Pb₂Hg₂Se₃Te (#6) by MACE-MPA-0 (machine-learned potential) => minimum optical phonon frequency ω_min at the Γ point (imaginary modes negative) 16.31 cm-1
SrSnCSe (R3m), at 2 GPa by GGA-PBEsol => average Fermi velocity 2.160 10⁵ m/s
TaW3S2Se6 (Pm) by GFN1-xTB (tight binding) => minimum optical phonon frequency ω_min at the Γ point (imaginary modes negative) 21.28 cm-1
Na₆SiWO₈ (#3), (100) biaxial strain, ε = -0.5% by GGA-PBEsol (remark: doubtful) => CBM effective mass 3.27 m_e
Ba₃HfZr₂O₉ (#65) by LAK => CBM effective mass 0.53 m_e
CoNi₃GeSi₃ (#6), (001) biaxial strain, ε = +1% by GGA-PBEsol => a 5.249 Å, lattice parameter b 3.291 Å, unit cell dimension c 5.632 Å, theoretical density 6.688 g/cm^3, mean nearest-neighbour distance 2.280 Å, shortest bond length from Ge to its first coordination sphere 2.321 Å
HgZn₃S₄ (#6), at 3 gigapascals by PBE+D3 => average volume per atom 20 Å³/atom
Al (Im-3m) by rSCAN => average volume per atom 16 Å³/atom; vs experiment: Al (Fm-3m): volume 16.60 Å³/atom (diffraction)
HfZrO₃Te, two-dimensional structure, uniaxial Δa/a0 = +2%, with a the shortest lattice vector by MS2 => theoretical lowest direct bandgap 1.375 eV
MgZnO₂ (#156) by DFT-LDA => a 3.231 Å, unit cell dimension c 5.070 Å, theoretical density 4.407 g/cm^3, mean nearest-neighbour distance 1.951 Å, shortest bond length from Zn to its first coordination sphere 1.958 Å, distance from zinc to the furthest atom in its first coordination sphere 1.959 Å
Ba2HfPbO6 (P4/mmm) by r²SCAN (remark: doubtful) => hole effective mass (harmonic mean over directions) 0.586 m_e
GaAlSb₂ (#115), at 2 gigapascals by GGA-PBE => minimum optical phonon frequency ω_min at the Γ point (imaginary modes negative) 55.45 cm-1
CoFe (#166) by GGA-PBE (remark: doubtful: it includes the strain energy of another functional's geometry) => enthalpy of formation 0.1 eV atom⁻¹
Ge4Sb3Br3 (P21/m) by DFT-LDA => N(E) within ~0.4 eV of EF 0.428 states/eV per atom
Mg₄HfSiO₈ (#12), at 12 gigapascals by GGA-PBE => average volume per atom 10 Å³/atom
Ti₂Nb₂VN₅ (#160), (0001) biaxial strain, ε = +0.5% by MACE-MPA-0 (machine-learned potential) => average volume per atom 10 Å³/atom